crystal & symmetry & case & method & remark & result & observed \\
\hline
Pb3CdSSe3 & Cm & - & PET-MAD-S 1.6 (machine-learned potential) & - & volume 27.1 Å³ per atom & - \\
alpha-N & Pa-3 & at 3 GPa & PBEsol+D3(BJ) & doubtful: the result may have an error that comes from the set-up or the analysis & lowest optical phonon at the zone centre (negative if imaginary) 10.39 cm⁻¹ & - \\
beryllium zinc telluride BeZn₃Te₄ & P4̄3m & +3% isotropic strain within the (001) plane & DFT-PBEsol & - & volume 27.1 Å³ per atom & - \\
titanium orthosilicate & P2/c & - & DFT-r2SCAN & - & formation energy -3.09 eV per atom & - \\
lutetium tantalum sulfide LuTaS₄ & C2/c & [001] axis strained uniaxially by +1% & HSE12+SOC & - & calculated smallest direct gap 1.701 eV; energy relative to the unstrained cell 0.893 meV/atom; uniaxial stress, positive in tension 1.367 GPa & - \\
Mn2FeGa & P4/mmm & - & AM05 & - & density of states within about 0.2 eV of the Fermi level 0.863 states/eV per atom; mean Fermi velocity 2.417 10⁵ m/s; spin polarisation near the Fermi level -1.18 %; largest spin moment on one atom 1.895 μB & - \\
beryllia & F4̄3m & P = 2 GPa & r2SCAN+D3(BJ) & - & volume 6.8 Å³ per atom & BeO (P63mc) at ambient pressure: volume = 6.90 Å³/atom (diffraction) \\
LiC₂O₂ & C2/m & +1% isotropic strain within the (010) plane & DFT-HSE06 & - & calculated band gap 3.78 eV & - \\
sodium manganese hydride Na₃MnH₆ & R3̄ & -2.4% isotropic strain within the (112̄0) plane & HSEsol & - & calculated band gap 2.31 eV & - \\
VPtGe & P21/m & +4.5% biaxial strain in the (100) plane & DFT-HSE06 & - & calculated band gap 0.00 eV & - \\
VTa2B2 & P4/mbm & - & SCAN & - & volume 11.5 Å³ per atom & - \\
Y-Ag-Sn compound Y₂AgSn & P4/mmm & - & DFT-r2SCAN & - & lowest optical phonon at the zone centre (negative if imaginary) 38.71 cm⁻¹ & - \\
iron orthotantalate & I4̄m2 & - & r2SCAN+rVV10 & - & volume 12.2 Å³ per atom & - \\
Ag₂LuGaSe₂Te₂ & C2 & - & DFT-HSE06 & - & volume 30.4 Å³ per atom & - \\
aluminum orthophosphate & P2₁ & (001) plane strained biaxially by +2.4%, remaining dimensions unchanged & DFT-PBEsol & - & calculated band gap 5.47 eV & unstrained AlPO4 (phase not stated): optical gap = 8.1 eV \\
Sr-Ni-Sn compound SrNiSn₃ & Fmm2 & - & DFT-HSE06 & - & volume 24.4 Å³ per atom & SrNiSn3 (I4mm): volume = 24.44 Å³/atom (diffraction) \\
Cd8S2Te5Se & P1 & - & DFT-HSE06 & - & formation energy -0.65 eV per atom & - \\
Ni-Cu-Ga compound Ni₂CuGa & P4/mmm & [110], [001] shear strain component = +4.5% & OFR2 & doubtful & mean Fermi velocity 3.772 10⁵ m/s & - \\
Sc2O2S & P-3m1 & -3% uniaxial strain along [0001] & DFT-r2SCAN & - & lattice constant a 3.572 Å; lattice constant c 6.080 Å; density 3.806 g/cm³; mean distance to the nearest neighbour 2.219 Å; shortest distance from Sc to its first shell of neighbours 2.100 Å; longest distance from Sc to its first shell of neighbours 2.124 Å & - \\
barium strontium magnesium arsenide BaSr₃Mg₂As₄ & Cm & [001] axis strained uniaxially by -0.75% & DFT-r2SCAN & without LO-TO splitting & highest zone-center phonon frequency 275 cm⁻¹ & - \\
In₂GaAlAs₃P & Cm & +1% isotropic strain within the (001) plane & DFT-r2SCAN & - & volume 25.1 Å³ per atom & - \\
indium gallium arsenide InGaAs₂ & Cm & - & DFT-r2SCAN & - & highest zone-centre vibration of the computed cell 258.2 cm⁻¹; energy of mixing from InAs and GaAs in the P63mc structure 10.02 meV/atom & - \\
indium tin sulfide In₂SnS & I4̄2d & (001) plane strained biaxially by +1.5%, remaining dimensions unchanged & DFT (LDA) & - & lowest optical phonon at the zone centre (negative if imaginary) 41.19 cm⁻¹ & - \\
Rh-Pt compound RhPt₃ & P4/mmm & - & DFT-r2SCAN & - & formation energy -0.01 eV per atom & - \\